rock-salt NaF (Fm-3m), +1% biaxial strain parallel to (001); WC; mean atomic volume 12.7 Å³ per atom [experimental value: unstrained NaF (Fm-3m): volume = 12.49 Å³/atom (341 K, diffraction)]
PtS (P42/mmc), +3% uniaxial strain along [001], other dimensions held; r2SCAN; energy relative to the unstrained structure 15.97 meV per atom; tension-positive uniaxial stress 8.963 GPa